Computed values

With r2SCAN+rVV10, we obtain for tetragonal CaPb [P4/mmm] a calculated bandgap of 0.0 eV.
Calculations on tetragonal Ba$_{2}$O$_{6}$TiZr [P4/mmm] with DFT-PBEsol yield a V/N of 14 Å³/atom.
With PBE+U, we obtain for rhombohedral AuO$_{6}$Sr$_{3}$V [R$\bar{3}$c] a ΔE$_{f}$ of -2.5 eV/atom.
With DFT-r2SCAN, we obtain for a freestanding sheet of GeO$_{2}$Sn (uniaxial ε = -1.2% along the shortest lattice translation) a calculated minimum direct band gap of 3.611 eV.
Calculations on Ge4SSeTe2 [Pm] with LDA+SOC (remark: doubtful: it includes the strain energy of another functional's geometry) yield a ΔE$_{f}$ of -0.1 eV/atom.
Calculations on hexagonal AgIn [P$\bar{6}$m2] (+2.25% [11$\bar{2}$0] uniaxial strain, lateral dimensions fixed) with DFT-PBE yield an electronic DOS in a window of about ±0.2 eV centered on the Fermi energy of 0.325 states/eV per atom, an average electron speed at the Fermi level of 10.95 10⁵ m/s, a total energy per atom referenced to zero strain of 2.218 meV atom⁻¹ and a tension-positive uniaxial stress of 1.411 GPa.
With rev-vdW-DF2, we obtain for rhombohedral C$_{6}$GeSi$_{7}$ [R3m] (pressurized to 6 GPa) a ΔV/V of -4.589 %.
Calculations on tetragonal BiDy$_{5}$Ni$_{2}$ [I4/mcm] with DFT-PBE yield a V/N of 25 Å³/atom.
Calculations on a freestanding sheet of GaN with HSE06@PBE yield an electron affinity χ of 2.6 eV.
With HSE06@PBE, we obtain for tetragonal CdTe$_{2}$Zn [P$\bar{4}$m2] a calculated bandgap of 1.5 eV.
Calculations on monoclinic B$_{8}$CoFe$_{5}$Ni$_{2}$ [Pm] with WC yield a magnetization M of 0.2 μB/atom.
With PW91, we obtain for monoclinic Cd$_{3}$PbSe$_{4}$ [Cm] (biaxially strained by -1.2% in the (100) plane) a calculated bandgap of 1.3 eV.
With DFT-PBEsol, we obtain for B1 InN (uniaxial [001] strain of -0.8%) a lowest Γ-point phonon frequency excluding acoustic modes (imaginary reported as negative) of 261.0 cm⁻¹.
Calculations on tetragonal Ba$_{2}$F$_{2}$Fe$_{2}$OS$_{2}$ [I4/mmm] (uniaxial [001] strain of -3.6%) with DFT-PBE (remark: doubtful: the average over energy may be far from the value at the Fermi level itself, and can even change the other way) yield an electronic DOS in a window of about ±0.2 eV centered on the Fermi energy of 0.317 states/eV per atom and a spin polarization ratio near the Fermi energy of -46.29 %.
With GFN1-xTB (tight binding), we obtain for 3R graphite (C) (input structure: variant 2 in space group R$\bar{3}$m) a V/N of 9 Å³/atom. In the lab, it shows a volume of 8.74 Å³/atom (diffraction).
With DFT-PBEsol, we obtain for PbNbO3 [Pm-3m] an electronic DOS in a window of about ±0.2 eV centered on the Fermi energy of 0.390 states/eV per atom.
Calculations on orthorhombic O$_{3}$P$_{2}$ [Pccn] with PBE+D3(BJ) yield a V/N of 14 Å³/atom. Measurements on O3P2 (P21/m) find a volume of 16.60 Å³/atom (diffraction).
Calculations on trigonal Al$_{2}$LuO$_{6}$Y [P$\bar{3}$m1] (biaxially strained by +2% in the (10$\bar{1}$0) plane) with DFT-r2SCAN yield a V/N of 12 Å³/atom.
With DFT-PBEsol, we obtain for breithauptite (NiSb) [P6$_{3}$/mmc] an a of 3.914 angstrom, a lattice parameter c of 5.078 angstrom, a volumetric mass density of 8.896 g/cm3, an avg. NN distance r$_{NN}$ of 2.565 angstrom, a minimum first-shell coordination distance d$_{min}$ of Ni of 2.539 angstrom and a maximum first-shell Ni–neighbour separation r$_{max}$ of 2.592 angstrom. In experiments on it, a = 3.942, c = 5.155 Å (NiAs type) and the density is 8.23 g/cm³ (breithauptite, specific gravity).
Calculations on tetragonal Ag$_{2}$CuIn [P4/mmm] with vdW-DF-C09 yield an electronic DOS in a window of about ±0.2 eV centered on the Fermi energy of 0.289 states/eV per atom and an average electron speed at the Fermi level of 11.63 10⁵ m/s.
Calculations on trigonal CdO$_{2}$Zn [P3m1] with WC yield an energy relative to the Cm phase (form 1) of 18.94 meV atom⁻¹.
Calculations on trigonal Ga$_{2}$O$_{6}$ScY [P$\bar{3}$m1] with SevenNet-0 (machine-learned potential) yield a V/N of 12 Å³/atom.
Calculations on tetragonal Al$_{4}$AsP$_{3}$ [P$\bar{4}$m2] with PET-OMat-S+D3(BJ) (machine-learned potential) yield a stiffness matrix element C44 of 58.12 GPa, a Hill-averaged Poisson ratio of 0.276, an empirical-model Hv of 6.693 GPa, an isotropic aggregate V$_{P}$ of 7.219 km/s, a transverse sound velocity v$_{t}$ of the polycrystalline aggregate of 4.018 km/s and a θ$_{D}$ from elastic constants of 484.0 K.
With PBE+D3(BJ), we obtain for tetragonal AlI$_{2}$In$_{2}$Pd$_{3}$ [I$\bar{4}$m2] an a of 3.884 angstrom, a lattice parameter c of 23.96 angstrom, a volumetric mass density of 7.625 g/cm3 and an avg. NN distance r$_{NN}$ of 2.821 angstrom.